Simulation summary

trigonal InGa3Se2S2 (P3m1, #156), under 6 GPa by HSE06@PBE → calculated direct gap Eg,dir 2.058 eV
orthorhombic CdZnSSe (Pmm2, #25), under uniaxial strain of +2.4% in the [010] direction by r2SCAN → calculated direct gap Eg,dir 1.464 eV [observed: Cd0.5Zn0.5S0.5Se0.5 (wurtzite, P63mc): band gap 2.45 eV (film, 300 K, optical transmission)]